La3Ga3Al2SnO14 (P321) by r2SCAN => tin electric field gradient (V_zz) -3.83 ×10²¹ V/m², η of the EFG at Sn 0.00
EuGaSn (P63/mmc) by r2SCAN => gallium electric field gradient (V_zz) 4.18 ×10²¹ V/m², η of the EFG at Ga 0.01, absolute value of eQV_zz/h at the gallium nucleus 17.3 MHz, highest NQR transition frequency for Ga 8.64 MHz, tin electric field gradient (V_zz) -8.74 ×10²¹ V/m², η of the EFG at Sn 0.01
LaMg4Ni (Pmma) by r2SCAN => lanthanum electric field gradient (V_zz) -5.47 ×10²¹ V/m², η of the EFG at La 0.25, absolute value of eQV_zz/h at the lanthanum nucleus 27.2 MHz, highest NQR transition frequency for La 5.80 MHz, nickel electric field gradient (V_zz) 6.19 ×10²¹ V/m², η of the EFG at Ni 0.07
Cd3Al2Si3O12 (Ia-3d) by r2SCAN => cadmium electric field gradient (V_zz) -8.03 ×10²¹ V/m², η of the EFG at Cd 0.09, aluminum electric field gradient (V_zz) 0.99 ×10²¹ V/m², η of the EFG at Al 0.00, absolute value of eQV_zz/h at the aluminum nucleus 3.51 MHz, highest NQR transition frequency for Al 1.05 MHz
Pt2BiTe (P-3m1) by r2SCAN+rVV10 => bismuth electric field gradient (V_zz) 21.6 ×10²¹ V/m², η of the EFG at Bi 0.00, absolute value of eQV_zz/h at the bismuth nucleus 220 MHz, highest NQR transition frequency for Bi 36.7 MHz, tellurium electric field gradient (V_zz) -22.0 ×10²¹ V/m², η of the EFG at Te 0.00
Y3Cu2Ga (P-3m1) by r2SCAN => gallium electric field gradient (V_zz) -0.80 ×10²¹ V/m², η of the EFG at Ga 0.00, absolute value of eQV_zz/h at the gallium nucleus 3.31 MHz, highest NQR transition frequency for Ga 1.65 MHz
ScFeC (Cmmm) by r2SCAN => scandium electric field gradient (V_zz) 6.19 ×10²¹ V/m², η of the EFG at Sc 0.52, absolute value of eQV_zz/h at the scandium nucleus 32.9 MHz, highest NQR transition frequency for Sc 6.86 MHz, iron electric field gradient (V_zz) 4.71 ×10²¹ V/m², η of the EFG at Fe 0.74
HgInIBr4 (C2/m) by r2SCAN+rVV10 => indium electric field gradient (V_zz) -13.5 ×10²¹ V/m², η of the EFG at In 0.64, absolute value of eQV_zz/h at the indium nucleus 252 MHz, highest NQR transition frequency for In 40.6 MHz, iodine electric field gradient (V_zz) 60.3 ×10²¹ V/m², η of the EFG at I 0.88
FrLi2H3 (Cmcm) by r2SCAN => francium electric field gradient (V_zz) 1.49 ×10²¹ V/m², η of the EFG at Fr 0.73, lithium electric field gradient (V_zz) 0.21 ×10²¹ V/m², η of the EFG at Li 0.88, absolute value of eQV_zz/h at the lithium nucleus 0.203 MHz, highest NQR transition frequency for Li 0.114 MHz
LaTi2Ni2 (I4/mmm) by r2SCAN => lanthanum electric field gradient (V_zz) 11.6 ×10²¹ V/m², η of the EFG at La 0.00, absolute value of eQV_zz/h at the lanthanum nucleus 57.7 MHz, highest NQR transition frequency for La 12.4 MHz, titanium electric field gradient (V_zz) 4.29 ×10²¹ V/m², η of the EFG at Ti 0.00
magnesium sulphate (Cmcm) by r2SCAN => magnesium electric field gradient (V_zz) -1.56 ×10²¹ V/m², η of the EFG at Mg 0.30, absolute value of eQV_zz/h at the magnesium nucleus 7.51 MHz, highest NQR transition frequency for Mg 2.21 MHz, sulfur electric field gradient (V_zz) 0.92 ×10²¹ V/m², η of the EFG at S 0.80; vs experimental value: field gradient asymmetry 0.91 (for S, by solid-state NMR)
Ca4In3Ge (Pmm2) by r2SCAN => germanium electric field gradient (V_zz) -6.12 ×10²¹ V/m², η of the EFG at Ge 0.96, absolute value of eQV_zz/h at the germanium nucleus 29.0 MHz, highest NQR transition frequency for Ge 4.45 MHz
Y12Cu5In (Immm) by r2SCAN => indium electric field gradient (V_zz) 4.04 ×10²¹ V/m², η of the EFG at In 0.78, absolute value of eQV_zz/h at the indium nucleus 75.4 MHz, highest NQR transition frequency for In 11.9 MHz
silver tetrabromoaluminate (P-42c) by r2SCAN+rVV10 => bromine electric field gradient (V_zz) 24.8 ×10²¹ V/m², η of the EFG at Br 0.72, absolute value of eQV_zz/h at the bromine nucleus 185 MHz, highest NQR transition frequency for Br 100 MHz
La2Rh3Al5 (Ibam) by r2SCAN => lanthanum electric field gradient (V_zz) 3.47 ×10²¹ V/m², η of the EFG at La 0.95, absolute value of eQV_zz/h at the lanthanum nucleus 17.3 MHz, highest NQR transition frequency for La 3.34 MHz
TlBiPa2O8 (I-4) by r2SCAN => thallium electric field gradient (V_zz) 6.70 ×10²¹ V/m², η of the EFG at Tl 0.00, bismuth electric field gradient (V_zz) 3.54 ×10²¹ V/m², η of the EFG at Bi 0.00, absolute value of eQV_zz/h at the bismuth nucleus 36.1 MHz, highest NQR transition frequency for Bi 6.01 MHz